Within GGA-PBEsol, a (101)-oriented surface of Pb2Rh (space group I4/mcm, #140) (8.8 Å film) is found to have a vacuum work function of 4.12 eV.
Within rev-vdW-DF2, a (11-20)-oriented surface of ordered Cd0.5Zn0.5Se (space group P3m1, #156) (8.3 Å film) is found to have a conduction band minimum below the vacuum level of 4.34 eV.
A (110)-oriented surface of ReTaS2Te2 (space group Imm2, #44) (5.1 Å film) was studied in GGA-PBEsol, where its average nearest-neighbor distance equals 2.455 angstrom, its distance between the top and bottom atomic planes of the slab equals 4.496 angstrom and its minimum distance between any two atoms equals 2.305 angstrom.
Within r²SCAN, a neutral Se vacancy in a sheet of TaSn2S5Se (36-atom cell) is found to have a density of states within about 0.4 eV of the Fermi energy of 0.160 states/eV per atom.
Within GGA-PBEsol, a neutral O interstitial in wurtzite CdSe (space group P63mc) (36-atom cell, Se-rich) is found to have a formation energy of 0.10 eV.
Within r²SCAN, a neutral P vacancy defect (Vac_{P}) in ordered GaP0.25As0.75 (space group I-42m, #121) (32-atom cell) (remark: doubtful: the moment doesn't fit the electron count, so bands are partly filled on this k-mesh) is found to have a total magnetic moment per cell of 0.852 μ_B and a maximum site-projected spin moment of 0.074 μ_B.
WSrBa2O6 (space group R-3, #148) was studied in BLYP, where its theoretical width of the largest electronic gap close to EF equals 3.007 eV and its theoretical HOMO-LUMO gap equals 3.007 eV.
Within rigid-ion Morse (force field), a (100)-oriented surface of ordered Sn0.5Ge0.5O2 (space group Pmn2_1, #31) (9.3 Å film) is found to have a surface energy per unit area of 2.18 J/m2.
A two-dimensional (2D) nanosheet of BN (space group Fmm2, #42) (1 layer) was studied in r2SCAN+rVV10, where its conduction band minimum below the vacuum level equals 0.87 eV. When BN (cubic, F-43m) is measured, the electron affinity is -0.3 eV.
A (11-20)-oriented surface of WTiC2 (space group R-3m, #166) (9.1 Å film) was studied in LDA, where its density of states within about 0.2 eV of the Fermi energy equals 0.376 states/eV per atom.
Within GGA-PBEsol, H substituting for O (site 3 of 3) in Nb2O5 (space group Pbam) (1 in 20) is found to have a unit-cell edge length a of 5.702 angstrom, a lattice constant b of 11.87 angstrom, a unit cell dimension c of 3.547 angstrom, an average distance from the dopant site to its 2 nearest neighbors of 2.001 angstrom and an atomic volume change ΔΩ/Ω0 of -0.250 %.
Within GGA-PBE, Mo2SbS2 (space group P2_1/m, #11) is found to have a cell volume per atom of 19.3 A^3/atom. Experiment gives it a volume of 18.68 Å³/atom (diffraction).
A (11-20)-oriented surface of CuAgCl2 (space group P3m1, #156) (5.9 Å film) was studied in GGA-PBE, where its surface energy per unit area equals -0.01 J/m2.
A (100)-oriented surface of ordered InAs0.8Sb0.2 (space group I-4m2, #119) (6.6 Å film) was studied in GGA-PBEsol, where its theoretical lowest direct bandgap equals 0.659 eV.
Within GGA-PBE, Ba3Zr2SnO9 (space group Cmmm) is found to have a compression modulus of 145 GPa.
Within GGA-PBE, the (101) surface of Nd2SbO2 (space group I4/mmm) (3.8 Å film) is found to have a maximum site-projected spin moment of 2.873 μ_B.
Within GGA-PBE, NbTiN2 (space group P3m1, #156) (remark: without LO-TO splitting) is found to have a maximum zone-center phonon frequency (no LO-TO splitting) of 568 cm⁻¹.
Within GGA-PBEsol, a (0001)-oriented surface of β-Sn3N4 (8.6 Å film) is found to have an average nearest-neighbor distance of 2.011 angstrom, a distance between the top and bottom atomic planes of the slab of 7.635 angstrom and a minimum distance between any two atoms of 1.955 angstrom.
A (010)-oriented surface of VTi2Zr2N5 (space group Imm2, #44) (6.5 Å film) was studied in GGA-PBEsol, where its density of states within about 0.2 eV of the Fermi energy equals 0.520 states/eV per atom and its maximum site-projected spin moment equals 0.000 μ_B.
Within r²SCAN, Pb4S2TeSe (space group Fmm2) is found to have an average bond length from Se to its 6 closest atoms of 3.092 angstrom.
ordered GeS0.25Se0.75 (space group Pm, #6) was studied in SCAN, where its theoretical width of the largest electronic gap close to EF equals 0.907 eV and its theoretical HOMO-LUMO gap equals 0.907 eV. As measured, GeS0.25Se0.75 (alloy, Pnma) has a band gap of 1.27 eV (nanostructure, diffuse reflectance).
A (11-20)-oriented surface of Zn2CdS2Se (space group P3m1, #156) (5.9 Å film) was studied in vdW-DF, where its conduction band minimum below the vacuum level equals 3.74 eV.
Pd3TaTi2SiGe2 (space group Pm, #6) was studied in LAK, where its density of states within about 0.4 eV of the Fermi energy equals 0.497 states/eV per atom.
Within GGA-PBEsol, ordered AgAsS1.5Se1.5 (space group Cm, #8) is found to have a crystal density of 5.342 g/cm³, an average nearest-neighbor distance of 2.339 angstrom, a unit-cell edge length a of 11.03 angstrom, a lattice constant b of 7.042 angstrom, a unit cell dimension c of 6.442 angstrom and a β (conventional cell) of 119.7 degrees.